With DFT-PBE, we obtain for rock-salt TiN a D(E) averaged from about 0.4 eV below to about 0.4 eV above E$_{F}$ of 0.420 states/eV per atom.

Calculations on HfZrTi$_{2}$N$_{4}$ [P4mm, tetragonal] with SevenNet-0 (machine-learned potential) yield a C44 of 91.46 GPa, a Poisson's ratio (Hill) of 0.326, a longitudinal sound velocity v$_{l}$ (polycrystalline) of 7.549 km s⁻¹, a transverse wave speed c$_{T}$ in a polycrystalline solid of 3.835 km s⁻¹ and a θ$_{D}$ from the mean sound velocity of 577.2 K.

Calculations on face-centered cubic Rh (at p = 20 GPa) with WC yield a D(E) averaged from about 0.2 eV below to about 0.2 eV above E$_{F}$ of 1.145 states/eV per atom and a ⟨v$_{F}$⟩ of 6.725 10⁵ m/s.

Calculations on L11 PtCu (uniaxial ε_[0001] = +4.5%, ε$_{⊥}$ = 0) with DFT-PBE yield a ⟨v$_{F}$⟩ of 7.550 10⁵ m/s and an energy difference ΔE with respect to the unstrained lattice of 21.64 meV per atom.

With DFT-PBE, we obtain for alpha-Ti (at p = 15 GPa) a lowest optical phonon frequency at Γ (imaginary shown as negative) of 120.9 cm⁻¹.

Calculations on TaHfWC$_{3}$ [I4mm, tetragonal] (lattice fixed to that of TaNbWC$_{3}$) with MS2 yield a calculated E$_{g}$ of 0.00 eV.

Calculations on Au [Fm$\bar{3}$m, cubic] (+1.5% biaxial strain parallel to (110)) with BLYP yield an atomic volume of 20.0 Å^3/atom. In experiments on unstrained Au (Fm-3m), the volume is 16.96 Å³/atom (diffraction).

With DFT (LDA), we obtain for rutile SnO$_{2}$ (-1.6% biaxial strain parallel to (001)) a conduction-band effective mass of 0.19 m0. In experiments on unstrained SnO2 (P42/mnm), the electron mass is 0.3 m_e (density-of-states).